Computed values

trigonal Ge2Sb2Te5 by PBE => calculated band gap 0.32 eV [observed: optical gap = 0.5 eV (hexagonal)]
orthorhombic SrHfCu8Ge2 (Cmmm, #65), ε_biax = -1.6% in the (010) plane by PBEsol => density of states within about 0.4 eV of the Fermi level 0.416 states/eV per atom, mean in-plane stress, positive in tension -3.957 GPa
hexagonal TaSiC2 (P63mc, #186), +3% strain applied along the [1-100] axis by MACE-MPA-0 (machine-learned potential) => volume 12.6 Å³ per atom
CuAgAl2Se4 (I-4), +2% biaxial strain in the (001) plane, other dimensions held by PBEsol => mean electron mass 0.10 electron masses
Bi2RuFeO6 (R3) by r2SCAN => lattice constant a 5.627 Å, lattice constant c 13.71 Å, density 8.889 g/cm³, mean distance to the nearest neighbour 2.079 Å
GeS, sheet by HSE06@PBE => electron affinity 3.10 eV
trigonal CdHg2SeTe2 (P3m1, #156) by PBE => energy of formation -0.29 eV per atom
rhombohedral Ga2Al2AsSb3 (R3m, #160), -0.75% strain applied along the [0001] axis by PET-OMat-S (machine-learned potential) => volume 28.3 Å³ per atom
W3MoS8 (P-6m2), +1.5% shear strain between [1-100] and [0001] by GFN1-xTB (tight binding) => hole mass (harmonic mean over directions) 0.703 m_e, energy relative to the unstrained cell 0.125 meV/atom, shear stress 0.157 GPa
orthorhombic Ba2In2O5 (Ima2, #46), +1% strain applied along the [001] axis by MACE-MPA-0+D3(BJ) (machine-learned potential) => volume 17.5 Å³ per atom [observed: unstrained Ba2In2O5 (Ima2): volume = 16.97 Å³/atom (diffraction)]
cubic PdMn (Pm-3m, #221), at 10 gigapascals by PBE => volume 14.3 Å³ per atom [observed: PdMn (Pm-3m) at ambient pressure: volume = 15.63 Å³/atom (diffraction)]
orthorhombic AgNiCu2Al4 (Pmmm, #47), ε_biax = +3% in the (001) plane by PET-OMat-S (machine-learned potential) => energy relative to the unstrained cell 3.711 meV/atom, mean in-plane stress, positive in tension 1.313 GPa
tetragonal Mn2GaAl2Ge (P4mm, #99), +1.6% biaxial strain in (001), no Poisson relaxation by LDA => calculated band gap 0.00 eV
monoclinic Zr2WMoS8 (Pm, #6), ε_biax = +1% in the (001) plane by PBE+D3(BJ) => density of states within about 0.4 eV of the Fermi level 0.559 states/eV per atom, energy relative to the unstrained cell 2.333 meV/atom, mean in-plane stress, positive in tension 2.084 GPa
hexagonal CsBa2AsBr2 (P-6m2, #187), +1.5% biaxial strain in (0001), no Poisson relaxation by PBE (remark: doubtful) => static permittivity 13.8
tetragonal Sr3Ti2SnO9 (P4/mmm, #123), +1.2% strain applied along the [100] axis by PBE => energy relative to the unstrained cell 1.302 meV/atom, uniaxial stress, positive in tension 2.865 GPa
monoclinic HfSnSe4 (C2/m, #12), +3.6% biaxial strain in (100), no Poisson relaxation by PBE+D3(BJ) => mean distance to the nearest neighbour 2.701 Å, shortest distance from Sn to its first shell of neighbours 2.734 Å, longest distance from Sn to its first shell of neighbours 2.842 Å
rhombohedral LiBiTi2O6 (R3, #146), +2% biaxial strain in (0001), no Poisson relaxation by r2SCAN => energy relative to the unstrained cell 8.162 meV/atom, mean in-plane stress, positive in tension 5.453 GPa
trigonal Ag6TeSe5 (P3m1, #156), ε_biax = -3% in the (0001) plane by PBE => calculated band gap 0.00 eV
tetragonal Hg3SeTe2 (I-4m2, #119), at the lattice parameters of Cd3SeTe2 by B3LYP => calculated band gap 0.26 eV
rhombohedral GeTe, ε_biax = +0.75% in the (0001) plane by PBEsol => lowest optical phonon at the zone centre (negative if imaginary) 67.19 cm⁻¹
tetragonal BaCaHf2O6 (P4/mmm, #123) by PBEsol (remark: doubtful) => hole mass (harmonic mean over directions) 1.196 m_e
tetragonal In2AsSb (P-4m2, #115) by RPBE => lowest optical phonon at the zone centre (negative if imaginary) 44.80 cm⁻¹
Dy2O2Te (I4/mmm) by PBE (remark: doubtful: the run may have ended in a false, metastable or unconverged electronic or spin state) => net moment 1.98 μB per atom